Computed values

Task: estimate the r2SCAN meta-GGA result for InPS3Se in No. 1.
Answer: cell volume per atom 25.9 A^3/atom

Task: estimate the PET-OMAD-S+D3(BJ) (machine-learned potential) result for C6H8N2O3 in C2/c.
Answer: cell volume per atom 8.5 A^3/atom
When it is measured, the volume is 9.15 Å³/atom (120 K, diffraction).

Task: estimate the PET-MAD-S 1.6 (machine-learned potential) result for Hf2ZrTiO8 in Pm (+3% uniaxial strain along [001]).
Answer: cell volume per atom 19.3 A^3/atom

Task: estimate the GGA-PBEsol result for ordered MgP0.5Sb1.5 in No. 36.
Answer: cell volume per atom 30.6 A^3/atom

Task: estimate the GGA-PBEsol result for CrFe3Te4 in No. 215.
Answer: cell volume per atom 22.5 A^3/atom

Q: What does GGA-PBEsol give for SrMnSb2 in P4/nmm?
A: The cell volume per atom is 26.3 A^3/atom.

Q: What does PET-OMAD-S (machine-learned potential) give for K2Ga2As3 in No. 14 (uniaxial strain ∥ [100]: +1.5%)?
A: The cell volume per atom is 26.0 A^3/atom.
In experiments on unstrained K2Ga2As3 (P21/c), the volume is 25.95 Å³/atom (diffraction).

Task: estimate the r2SCAN meta-GGA result for RhBiTe in No. 198 (under 3 GPa).
Answer: cell volume per atom 23.0 A^3/atom